Simulation summary

Compound; Space group; System; Theory; Result; experiment
rhombohedral strontium bismuth zirconium oxide (SrBi₂ZrO₆); R3̄, No. 148; on the lattice of CaBi2ZrO6; optB88-vdW; theoretical smallest direct gap 2.185 eV; -
α-B; R-3m; -1.2% biaxial strain in the (0001) plane; HSE06; theoretical smallest direct gap 2.242 eV; B (amorphous): smallest direct gap 1.38 eV (film, from spectral dependence of imaginary permittivity, optical constants)
orthorhombic ordered Mg₀.₂Zn₀.₈S₀.₆Te₀.₄; Imm2, No. 44; on the lattice of CdZn4S3Te2; HSE06; theoretical smallest direct gap 2.021 eV; -
trigonal ordered Hf₀.₅Ti₀.₅GeC₂; P3m1, No. 156; on the lattice of HfTiSi2C4; AM05; theoretical smallest direct gap 1.155 eV; -
monoclinic CoAsO₄; C2/m, No. 12; +2.4% biaxial strain in the (100) plane, other dimensions held; rVV10; theoretical smallest direct gap 1.054 eV; -
trigonal ordered CdSe₀.₅Te₀.₅; P3m1, No. 156; -; HISS+SOC; theoretical smallest direct gap 1.010 eV; -
MgCu2SnOSe3; Cm; -; HSE06; theoretical smallest direct gap 0.784 eV; -
monoclinic ScBiSb₂Se₂Te₄; Pm, No. 6; +1.5% biaxial strain in the (010) plane; DD-RSH-CAM; theoretical smallest direct gap 1.160 eV; -
orthorhombic ordered Mg₀.₅Zn₀.₅S₀.₅Se₀.₅; Pmm2, No. 25; +1% biaxial strain in the (001) plane; HSE06; "theoretical smallest direct gap 3.136 eV; energy relative to the unstrained cell 0.869 meV/atom; mean in-plane stress, positive in tension 0.661 GPa"; -
cubic magnesium hafnium oxide (Mg₂HfO₄); Fd3̄m, No. 227; at 8 GPa; r²SCAN; theoretical smallest direct gap 5.702 eV; -
La4N2S3; C2/c; -3% uniaxial strain along [010]; HSE06; theoretical smallest direct gap 2.720 eV; -
tetragonal AlB₂P₂As; I4̄m2, No. 119; -1% biaxial strain in the (001) plane; evGW0@r²SCAN; theoretical smallest direct gap 1.696 eV; -
trigonal magnesium cadmium mercury sulfide (MgCd₃Hg₂S₆); P3m1, No. 156; +1.6% uniaxial strain along [11-20]; GLLB-SC; theoretical smallest direct gap 1.255 eV; -
orthorhombic barium zinc oxide (Ba₂ZnO₃); Immm, No. 71; -; MGGAC; theoretical smallest direct gap 2.821 eV; -
monoclinic Cs₂HfCl₄Br₂; C2/m, No. 12; -; optB88-vdW; theoretical smallest direct gap 3.674 eV; -
wurtzite boron arsenide; -; -4.5% uniaxial strain along [0001], other dimensions held; CAM-B3LYP; theoretical smallest direct gap 5.517 eV; unstrained BAs (zinc blende, F-43m): smallest direct gap 4.12 eV (300 K, spectroscopic ellipsometry)